First-principles data

We ran r2SCAN+rVV10 on alpha-GaGeTe and found that its decomposition energy ΔEd (compound minus competing phases) is -3 meV/atom.
When Sr2Mg2Rh (space group P4/nmm) is calculated with r2SCAN, from the optical spectrum, the intraband plasma energy ħω_p is 3.28 eV.
We ran r2SCAN, from the optical spectrum on NbRuB3 (space group Cmcm) and found that its intraband plasma energy ħω_p is 4.27 eV.
We ran DFT-r2SCAN on K2Li2TiSe4 (space group Ibam) and found that its volume is 26 A^3/atom.
We ran r2SCAN+rVV10 on RbPN2 (space group I-42d) and found that its total magnetic moment per atom is 0.0 μB per atom.
We ran r2SCAN+rVV10 on Lu2Al (space group P63/mmc) and found that its E_f is -0.3 eV atom⁻¹.
We ran DFT-r2SCAN on Hf2CN (space group R-3m) and found that its lowest principal value of ρe-ph at 300 K from the r2SCAN functional is 10.61 μΩ cm, its ratio of the largest to the smallest principal resistivity calculated with r2SCAN is 1.1, its Ziman resistivity ρe-ph at T = 77 K (r²SCAN) is 1.08 μΩ cm, its phonon-limited temperature coefficient of resistivity α (r2SCAN, 300 K) is 0.46 % per K, its Drude mean free time of electrons at 300 K from the r2SCAN functional is 9.3 fs and its Drude plasma frequency calculated with r2SCAN is 6.95 eV.
When CrS (space group P42/mmc) is calculated with DFT-HSE06, the computed direct band gap is 2.85 eV.
We ran optB86b-vdW on Sc2TeSe (space group P-6m2) and found that its E_f is -1.4 eV atom⁻¹.
When TaRu2B2 (space group P31) is calculated with DFT-r2SCAN, the E_f is -0.5 eV atom⁻¹.
When BI3 (space group P63/mmc) is calculated with r2SCAN+D4, the total magnetic moment per atom is 0.0 μB per atom.
When MgRh6PbB (space group F-43m) is calculated with a learned potential, quasi-harmonic to first order, on a structure that the potential relaxed and DFT didn't, the thermal expansion coefficient along the c axis at 300 K from a machine-learned potential is 8.8 ppm/K.
We ran Boltzmann equation in PET-MAD (on a structure that the potential relaxed and DFT didn't) on MgGeP2O8 (space group C2/m) (temperature: 300) and found that its cutoff MFP giving half of the total lattice thermal conductivity at 300 K by the BTE with a machine-learned force field is 25.3 nm.
When RhIrO4 (space group I41md) is calculated with DFT-r2SCAN (remark: the magnetic order is undecided), the total magnetic moment per atom is 0.0 μB per atom.
When 6H-BaGeO3 (space group P63/mmc) is calculated with DFT-HSE06, the computed direct band gap is 2.53 eV.
When CsLa2Te3 (space group P-6m2) is calculated with BEEF-vdW, the total magnetic moment per atom is 0.1 μB per atom.
When 1T-SiTe2 (space group P-3m1) is calculated with DFT-PBEsol, the square-wire resistivity ρ (w = 8 nm, T = 300 K) is 59.9 μΩ cm.
When Li7Mg4N5 (space group R3m) is calculated with DFT-r2SCAN, the ⁷Li NQR frequency is 0.381 MHz and the ⁷Li quadrupolar coupling constant is 0.761 MHz.
We ran r2SCAN+rVV10 on KThSe4 (space group Pmmm) and found that its density is 5.43 g/cm^3, its decomposition energy ΔEd (compound minus competing phases) is 140 meV/atom, its cohesive energy Ec is 4.34 eV atom⁻¹ and its DOS(EF) is 0.11 per eV per atom.
When K2Al2As2O7 (space group P3) is calculated with r2SCAN+rVV10, the total magnetic moment per atom is 0.0 μB per atom.
We ran r2SCAN+rVV10 on Cs2PdCl5 (space group I4/mmm) and found that its density is 3.57 g/cm^3, its decomposition energy ΔEd (compound minus competing phases) is -9 meV/atom and its cohesive energy Ec is 3.18 eV atom⁻¹.
We ran r2SCAN+rVV10 on jeppeite (K2Ti6O13) and found that its volume is 13 A^3/atom. As measured, K2Ti6O13 (C2/m) has a volume of 12.73 Å³/atom (diffraction).
We ran r2SCAN, averaged at 300 K on ScOCl (space group Pmmn) and found that its ⟨mh*⟩ is 1.88 mₑ.
We ran r2SCAN+rVV10 on half-Heusler PrPdBi and found that its E_f is -1.1 eV atom⁻¹.